Computed values

| crystal | symmetry | case | theory | remark | result | experiment |
|---|---|---|---|---|---|---|
| trigonal Mg2ZnO3 | P-3m1 | - | PBE | doubtful: it includes the strain energy of another functional's geometry | formation energy -2.14 eV/atom | - |
| xenotime YPO4 | I41/amd | - | PET-OMAD-S (machine-learned potential) | - | shear modulus (Hill average) 65.41 GPa; Young's modulus (Hill average) 170.3 GPa; elastic constant C11 262.5 GPa; elastic constant C12 32.74 GPa; elastic constant C13 94.22 GPa; elastic constant C33 357.0 GPa | - |
| clausthalite (lead selenide) | - | +1.5% [001] uniaxial strain | PBEsol | - | volume 28.7 Å³/atom | unstrained PbSe (Fm-3m): volume = 28.71 Å³/atom (diffraction) |
| tetragonal ZrV2C3 | I4/mmm | - | LDA | - | density of states within about 0.2 eV of the Fermi level 0.551 states/eV per atom | - |
| CsCl-type YAu | - | - | r²SCAN | - | volume 23.0 Å³/atom | volume = 22.54 Å³/atom (diffraction) |
| tetragonal Al3BN2P2 | P-4m2 | +0.8% [001] uniaxial strain | HSE06 | - | calculated band gap 1.04 eV | - |
| half-Heusler lithium zinc nitride | - | under an applied pressure of 10 GPa | PBEsol | - | lattice constant a 4.742 Å; density 5.377 g/cm³; mean distance to the nearest neighbour 2.053 Å; shortest distance from Li to its first shell of neighbours 2.053 Å; longest distance from Li to its first shell of neighbours 2.053 Å; change in volume -6.332 % | LiZnN (antifluorite type, F-43m) at ambient pressure: density = 4.61 g/cm³; LiZnN (fluorite type, F-43m) at ambient pressure: a = 4.877 Å |
| trigonal CdP2O6 (cadmium metaphosphate) | P-31m | - | r²SCAN | - | mean electron effective mass 0.37 m_e | - |
| BN | F-43m | - | rev-vdW-DF2 | - | formation energy -1.36 eV/atom | formation enthalpy = -266.9 kJ/mol (powder, 298.15 K, fluorine bomb calorimetry) |
| rhombohedral NaPCO | R3m | - | LAK | - | formation energy -0.63 eV/atom | - |
| tetragonal ordered PdGe0.5Si0.5 | P4/mmm | - | PBEsol | doubtful | Young's modulus (Hill average) 31.17 GPa | - |
| half-Heusler TiNiSi | - | under an applied pressure of 5 GPa | HSE06 | - | calculated smallest direct gap 1.791 eV | - |
| cubic TaMo | Pm-3m | - | PET-OMAD-S (machine-learned potential) | - | volume 16.3 Å³/atom | - |
| beta-cobalt aluminide | - | - | PBEsol | - | volume 11.2 Å³/atom | - |
| CaMg2As2 | P-3m1 | - | PBEsol+D3(BJ) | - | volume 22.0 Å³/atom | volume = 23.26 Å³/atom (diffraction) |
| tetragonal Ge2SiC | P-4m2 | -1% [001] uniaxial strain | PBE | - | calculated band gap 0.00 eV | - |
| tetragonal B2NAs | P-4m2 | under biaxial strain of -1% in the (100) plane | PBE | - | volume 9.5 Å³/atom | - |
| scheelite-type lead molybdate | - | - | PET-OMAD-S (machine-learned potential) | - | bulk modulus 70 GPa | bulk modulus = 67 GPa (scheelite, high-pressure powder x-ray diffraction) |
| cubic cesium potassium antimonide | - | - | PET-OMat-S+D3(BJ) (machine-learned potential) | - | volume 39.3 Å³/atom | - |
| Li4Cl3F | Pm-3m | - | LDA | doubtful: the cell and its end members may not have kept one structure | energy of mixing from LiF and LiCl in the Fm-3m structure 118.3 meV/atom | - |
| beta1-trinickel silicide | - | - | PBEsol | - | formation energy -0.53 eV/atom | formation enthalpy = -35.5 kcal/mol (298 K) |
| cubic ZnO (zinc oxide) | F-43m | under biaxial strain of +0.75% in the (001) plane | PBEsol | - | calculated band gap 0.58 eV | unstrained ZnO (zinc blende, F-43m): band gap = 3.27 eV |
| zinc-blende HgSe | F-43m | - | PBEsol | without LO-TO splitting | highest zone-center phonon frequency 125 cm-1 | highest zone-centre phonon = 133 cm⁻¹ (90 K, Raman scattering) |
| L10 AuCu | - | - | PBEsol | without LO-TO splitting | highest zone-center phonon frequency 204 cm-1 | - |